Computed values

At the DFT (PBEsol) level, FePd6Sb (No. 123) shows a net magnetic moment of 0.57 μB/atom. At the OFR2 level, LaZn3Al (No. 107) (at 4 GPa) shows a density of states within about 0.2 eV of the Fermi level of 0.418 states/eV per atom. According to DFT (r2SCAN), Ru2PdNiSiGe3 (No. 8) has a density of states within about 0.4 eV of the Fermi level of 0.330 states/eV per atom. At the PBEsol+DMFT level, NaAgBaMnV2O8 (No. 156) shows a largest lasting moment of a d shell in the paramagnet of 4.731 μB and a largest instantaneous moment of a d shell of 4.760 μB. According to HLE17, BeMnSe2 (I-42d) has a hole mass (harmonic mean over directions) of 0.762 m_e and a largest spin moment on one atom of 4.461 μB. According to DFT (PBEsol), Lu3AlO6 (No. 36) (remark: doubtful) has a hole mass (harmonic mean over directions) of 1.923 m_e. At the DFT (PBEsol) level, NbW (No. 129) shows a density of states within about 0.4 eV of the Fermi level of 0.649 states/eV per atom. According to hybrid DFT (HSE06), IrCoNi2Al4 (No. 107) has a computed band gap of 0.00 eV. According to DFT (PBEsol), CrPd4Au3 (No. 139) has a net magnetic moment of 0.42 μB/atom. At the DFT (PBEsol) level, Ga4Al2N5P (No. 8) shows a volume of 12.4 Å³/atom. According to hybrid DFT (HSE06), Ca3Ga3Si2SbO14 (No. 150) has a formation energy of -2.59 eV/atom. At the DFT (LDA) level, MgIrRuNiC (No. 47) shows a computed band gap of 0.00 eV. At the BEEF-vdW level, r-boron nitride (at 3 GPa) shows a computed band gap of 4.25 eV. In experiments on BN (3-layer polytype, R3m) at ambient pressure, the optical gap is 5.95 eV (8 K, micro-photoluminescence). According to DFT (LDA), CoCuAuNi2 (No. 99) (+1.6% biaxial strain in the (001) plane, other dimensions held) has a net magnetic moment of 0.50 μB/atom. According to DFT (r2SCAN), CuNbO3 (No. 12) has a volume of 13.7 Å³/atom. When it is measured, the volume is 13.54 Å³/atom (diffraction). At the HLE17 level, CsGaTe2 (Ama2) (+2.25% shear strain between [100] and [001]) shows a mean electron effective mass of 1.16 m_e. According to SevenNet-0 (machine-learned potential), Zr2AgNi3In2 (No. 115) (remark: doubtful: it relaxed to a cell whose proportions differ from the given one's by over 8%) has a shear modulus (Hill average) of 20.25 GPa, a Young's modulus (Hill average) of 57.81 GPa, an elastic constant C11 of 159.3 GPa, an elastic constant C12 of 103.5 GPa, an elastic constant C13 of 128.3 GPa and an elastic constant C33 of 162.2 GPa. At the TASK level, MgPb3S3Se (R3m) shows a hole mass (harmonic mean over directions) of 0.232 m_e and a median energy of the optical transitions of 4.449 eV. At the DFT (PBEsol) level, HfZrSn2As2 (No. 119) shows a density of states within about 0.4 eV of the Fermi level of 0.432 states/eV per atom and an energy relative to the P4mm order of -1.118 meV/atom. According to r2SCAN+rVV10, C12H28NiP2Se4 (No. 14) (at 3 GPa) has a mean electron effective mass of 2.30 m_e. According to DFT (r2SCAN), Ta4Nb5 (No. 164) has a lowest optical phonon at the zone centre (negative if imaginary) of 55.52 cm⁻¹. According to HSE06+D3(BJ), C6H4ClN3 (No. 43) has a formation energy of 0.15 eV/atom. At the SevenNet-0 (machine-learned potential) level, SrAu2GeS2Se2 (No. 1) (remark: doubtful: it relaxed to a cell whose proportions differ from the given one's by over 8%) shows a formation energy of -0.70 eV/atom. At the r2SCANh level, gadolinium arsenate (GdAsO4) (No. 88) shows a computed band gap of 5.88 eV.